DFT results

crystal; symmetry; system; lab value; theory; remark; result
CoNiGeSi; P21; -; -; DFT (PBE); -; density of states at the Fermi level 0.487 states/eV per atom
InSbSTe2; -; freestanding sheet; -; HSE06@PBE; -; theoretical band gap 0.54 eV
SrRuO3 (strontium ruthenium oxide); Cmcm, orthorhombic; at 10 GPa; SrRuO3 (orthorhombic, Pnma) at ambient pressure: density 6.484 g/cm³; DFT (PBEsol); -; "lattice constant a 3.167 Å; lattice constant b 9.710 Å; lattice constant c 7.324 Å; density 6.979 g/cm³; mean distance to the nearest neighbour 2.061 Å; shortest distance from O to its first shell of neighbours 1.912 Å"
ordered AlP0.5As0.5; R3m, rhombohedral; -; -; PBE+D3(BJ); doubtful: it includes the strain energy of another functional's geometry; energy relative to the Cc structure 4.29 meV/atom
Lu2TaNbO8; P2; -; -; DFT (PBE); -; mean electron effective mass 3.90 m_e
SnSi4C5; R3m; -; -; GFN1-xTB (tight binding); -; volume 11.6 Å³/atom
Au3In; Pmmn; +1.6% uniaxial strain along [100]; Au3In (Pmmn): a = 4.746, b = 5.864, c = 5.168 Å (diffraction, on the paper's own axes); DFT (PBEsol); -; "lattice constant a 4.782 Å; lattice constant b 5.841 Å; lattice constant c 5.132 Å; density 16.35 g/cm³; mean distance to the nearest neighbour 2.912 Å; shortest distance from In to its first shell of neighbours 2.921 Å"
CSi3; R3m, rhombohedral; -; -; GFN1-xTB (tight binding); doubtful: it relaxed to a cell whose proportions differ from the given one's by over 8%; lowest optical phonon at the zone centre (negative if imaginary) 133.5 cm⁻¹
Mg2ZnO3 (magnesium zinc oxide); C2/m, monoclinic; -1% biaxial strain in the (001) plane; -; DFT (PBEsol); -; volume 9.4 Å³/atom
CdSnO2 (cadmium tin oxide); Cmc21, orthorhombic; on the lattice of PbSnO2; -; rVV10; doubtful: the gap is so narrow that the bands may be crossed or inverted; theoretical smallest direct gap 0.969 eV
W-Ru compound WRu3; R-3m, rhombohedral; -; -; WC; -; "density of states within about 0.2 eV of the Fermi level 1.488 states/eV per atom; mean Fermi velocity 3.156 10⁵ m/s"
rock-salt MgSe; Fm-3m, cubic; +1.5% uniaxial strain along [110]; -; PET-OMat-S+D3(BJ) (machine-learned potential); -; "energy relative to the unstrained cell 1.459 meV/atom; uniaxial stress, positive in tension 1.580 GPa"
Ba3ZrTi2Se9 (barium zirconium titanium selenide); P4mm, tetragonal; -1.2% biaxial strain in the (100) plane; -; DFT (r2SCAN); -; density of states within about 0.4 eV of the Fermi level 0.202 states/eV per atom
ordered Sn0.5Ge0.5S0.5Se0.5; Pmc21, orthorhombic; +1% biaxial strain in the (001) plane; -; optB88-vdW; -; mean electron effective mass 0.30 m_e
ordered Cd0.75Zn0.25S0.5Se0.5; I4/mmm, tetragonal; -; -; PET-OMAD-S (machine-learned potential); -; volume 20.2 Å³/atom
ordered K0.5Na0.5ZnF3; Fm-3m, cubic; at 9 GPa; -; HSE03; -; theoretical band gap 5.69 eV
PbCdS2; R-3m; on the lattice of PbCdSe2; -; DFT-LDA; doubtful; mean electron effective mass 0.23 m_e
Zr2Hf2C3N; R3m, rhombohedral; -; -; PET-MAD-S 1.6 (machine-learned potential); -; bulk modulus 219 GPa
WMo2S6 (tungsten molybdenum sulfide); -; freestanding sheet; -; HSE06@PBE; -; electron affinity 3.59 eV
AgLiSe (silver lithium selenide); P4/mmm, tetragonal; on the lattice of InLiSe; -; DFT (PBE); -; "density of states within about 0.2 eV of the Fermi level 0.346 states/eV per atom; mean Fermi velocity 5.036 10⁵ m/s"
AlGa3N2P2; P3m1; -; -; PET-OMat-S (machine-learned potential); -; volume 16.0 Å³/atom
1T-RhTe2; P-3m1; -2.4% biaxial strain in the (0001) plane; "unstrained RhTe2 (CdI2 type, P-3m1): a = 3.92, c = 5.41 Å (high-temperature form); unstrained RhTe2 (P-3m1): density 8.26 g/cm³ (X-ray density)"; DFT (PBEsol); -; "lattice constant a 3.814 Å; lattice constant c 5.449 Å; density 8.664 g/cm³; mean distance to the nearest neighbour 2.620 Å; shortest distance from Rh to its first shell of neighbours 2.620 Å; longest distance from Rh to its first shell of neighbours 2.620 Å"
MnMgBO4; Ccc2, orthorhombic; -; -; DFT (r2SCAN); -; largest spin moment on one atom 3.690 μB
Ti4B3C; Pm, monoclinic; -; -; PET-OMAD-S (machine-learned potential); -; volume 10.0 Å³/atom